DFT results

Formula; Symmetry; System; Theory; Remark; Result; experimental value
orthorhombic CdCsI2Br; Pmmm, #47; -; PET-MAD-S 1.6 (machine-learned potential); -; volume per atom 39 A^3/atom; -
tetragonal AuLiSb; P4/nmm, #129; -1% biaxial strain in the (100) plane; MACE-MPA-0 (machine-learned potential); -; "E_strain 0.954 meV per atom; mean biaxial stress (tension positive) -0.683 GPa"; -
trigonal SnZr2SrBa2O9; P3m1, #156; +2% biaxial strain in the (0001) plane; rigid-ion Morse (force field); -; volume per atom 15 A^3/atom; -
zinc-blende SiGe; -; -; PET-OMAD-S (machine-learned potential); without LO-TO splitting; highest Γ-point phonon frequency 403 cm⁻¹; Si0.5Ge0.5 (diamond-type random alloy, Fd-3m): highest zone-centre phonon 490 cm⁻¹ (film, 300 K, Raman scattering)
trigonal Hf3CN2; P-3m1, #164; -; GGA-PBE; -; volume per atom 12 A^3/atom; -
rock-salt PbSe; Fm-3m; -2% biaxial strain in the (001) plane; PET-MAD-S 1.6 (machine-learned potential); without LO-TO splitting; highest Γ-point phonon frequency 70 cm⁻¹; unstrained PbSe (Fm-3m): zone-centre TO phonon 5.4 meV (far-infrared reflection)
KYIn2P2; Pmm2; at 3 GPa; GGA-PBE; -; "lattice parameter a 3.845 Å; b-axis length 4.012 Å; lattice parameter c 9.829 Å; volumetric mass density 4.595 g/cc; mean distance to the closest neighbouring atom 2.729 Å; mean radius of the first coordination shell around the phosphorus site 2.947 Å"; -
hexagonal Cu2Nb; P6422, #181; at 4.5 GPa; GGA-PBE; -; electronic density of states near the Fermi level (within about 0.2 eV) 0.652 states/eV per atom; -
monoclinic FeRbTe2; C2/c, #15; +0.75% biaxial strain in the (100) plane; GGA-PBE; -; volume per atom 36 A^3/atom; -
trigonal AlGa2PAs2; P3m1, #156; -0.75% biaxial strain in the (11-20) plane; AM05; -; me* 0.08 m0; -
cubic nickel chromite (NiCr2O4); Fd-3m, #227; -; DFT-LDA; -; "electronic density of states near the Fermi level (within about 0.4 eV) 0.565 states/eV per atom; spin polarization near the Fermi level 94.13 %; largest atomic spin magnetic moment 2.567 Bohr magnetons"; NiCr2O4 (Fddd): ordered moment 1.83 μB (for Ni, 2 K, neutron powder diffraction)
SnCdZn2O4; Pm; -; SCAN; -; volume per atom 14 A^3/atom; -
alpha-zirconium; -; +3% biaxial strain in the (10-10) plane; GGA-PBE; -; "electronic density of states near the Fermi level (within about 0.2 eV) 1.154 states/eV per atom; mean biaxial stress (tension positive) 4.623 GPa"; -
tetragonal NbTiN2; P4/mmm, #123; +2% uniaxial strain along [100]; rVV10; doubtful; E_strain 3.271 meV per atom; -
wurtzite zinc sulfide; P63mc, #186; -1.2% biaxial strain in the (11-20) plane; Stillinger-Weber (force field); -; "E_strain 1.815 meV per atom; mean biaxial stress (tension positive) -1.303 GPa"; -
BaMoO3; Pm-3m; at 20 GPa; r2SCAN meta-GGA; -; "lattice parameter a 3.926 Å; volumetric mass density 7.720 g/cc; mean distance to the closest neighbouring atom 2.126 Å"; "BaMoO3 (cubic perovskite, Pm-3m) at ambient pressure: density 7.08 g/cm³ (theoretical density); BaMoO3 (perovskite type, Pm-3m) at ambient pressure: a = 4.04 Å"
monoclinic Zn3Be3S4Se2; Cm, #8; +0.5% uniaxial strain along [001]; PET-OMAD-S (machine-learned potential); -; "E_strain 0.160 meV per atom; uniaxial stress (tension positive) 0.579 GPa"; -
orthorhombic MnGeO4; Cmmm, #65; -; PET-OMat-S (machine-learned potential); -; volume per atom 10 A^3/atom; -
cubic lanthanum cobalt manganite (La2CoMnO6); Fm-3m, #225; -; DFT-LDA; without LO-TO splitting; highest Γ-point phonon frequency 699 cm⁻¹; La2CoMnO6 (P21/c): highest zone-centre phonon 646 cm⁻¹ (polycrystal, 300 K, Raman)
tetragonal titanium monoxide (TiO); P42/mmc, #131; at 10 GPa; DFT-LDA; doubtful; electronic density of states near the Fermi level (within about 0.2 eV) 0.582 states/eV per atom; -
hexagonal NiPdCo2P2; P-62m, #189; -; SevenNet-l3i5 (machine-learned potential); without LO-TO splitting; highest Γ-point phonon frequency 468 cm⁻¹; -
trigonal Ga2NAs; P3m1, #156; +2.4% biaxial strain in the (0001) plane; GGA-PBEsol; -; "electronic density of states near the Fermi level (within about 0.2 eV) 0.136 states/eV per atom; E_strain 10.95 meV per atom; mean biaxial stress (tension positive) 4.244 GPa"; -
Ga3InAlN5; Cm; -; mBJ; -; me* 0.36 m0; -
trigonal Pt3Mo2; P-3m1, #164; on the lattice of Mo2Ru3; r2SCAN meta-GGA; -; "mean distance to the closest neighbouring atom 2.696 Å; average nearest-neighbor distance at the 12-coordinate Pt site 2.732 Å"; -